At the PET-OMAD-S+D3(BJ) (machine-learned potential) level, Ba8Pd4TeS3 in C2/m shows a volume of 31.8 Å³/atom.
According to PET-OMAD-S (machine-learned potential), Ga₂Al₂B₂AsP₅ in C2 has a volume of 17.4 Å³/atom.
At the GGA-PBEsol level, RbKS in Pnma shows a volume of 31.5 Å³/atom.
At the MACE-MPA-0 (machine-learned potential) level, Y₅ScNi₂Zn₄ in C2/m shows a volume of 21.0 Å³/atom.
According to SevenNet-0 (machine-learned potential), Mn2FeAl3 in P4/mmm has a volume of 12.3 Å³/atom.
According to PET-OMat-S (machine-learned potential), HfNiP in P63/mmc has a volume of 14.5 Å³/atom.
As measured, VPt3 (Pm-3m) has a volume of 14.59 Å³/atom (diffraction). At the GGA-PBEsol level, Cu3Au-type VPt₃ shows a volume of 14.5 Å³/atom.
At the r2SCAN+SOC level, BaMgAuGa2 in Imm2 shows a volume of 23.5 Å³/atom.
When ZnO (P63mc) is measured, the volume is 11.80 Å³/atom (diffraction). At the MACE-MPA-0 (machine-learned potential) level, zinc oxide in Pnma shows a volume of 12.8 Å³/atom.
According to SevenNet-0+D3(BJ) (machine-learned potential), RbK₂Nb₃O₉ in P3m1 has a volume of 13.5 Å³/atom.
At the GGA-PBEsol level, Mg₃Ir₂ZnSi₂ in Cm shows a volume of 15.9 Å³/atom.
According to r2SCAN+SOC, W₃Al₈ in C2/m has a volume of 14.9 Å³/atom.
At the HSE level, Sr₂IrBiO₆ in P-1 (remark: not the ground state; doubtful) shows a volume of 14.3 Å³/atom.
At the SevenNet-l3i5 (machine-learned potential) level, SrScAu₂Zn₂ in C2/m shows a volume of 22.3 Å³/atom.
According to r2SCAN+SOC, Nb₃Ag₂ in Fmmm has a volume of 17.7 Å³/atom.
At the LAK level, Ba₂Sn₃O₈ in C2/m shows a volume of 16.5 Å³/atom.
At the HSE level, MnPd₄Pt in C2/m (remark: not the ground state) shows a volume of 15.1 Å³/atom.
At the vdW-DF level, ordered Mg₂Si₀.₂₅Ge₀.₇₅ in Pm-3m shows a volume of 22.7 Å³/atom.
At the PET-OMAD-S (machine-learned potential) level, K2CdSbH in P21/m shows a volume of 28.2 Å³/atom.
At the PET-OMat-S (machine-learned potential) level, Sc₄Ni₄GaSi₃ in P2/m shows a volume of 14.5 Å³/atom.
According to GGA-PBEsol, MgYRh in P-62m has a volume of 20.1 Å³/atom.
According to BEEF-vdW, SrLaAgZn in Pm has a volume of 30.6 Å³/atom.
At the PET-OMat-S (machine-learned potential) level, BiAsS₃ in Pnma shows a volume of 25.3 Å³/atom.
According to r²SCAN, KRb₅Au₂Br₄ in C2/m has a volume of 40.9 Å³/atom.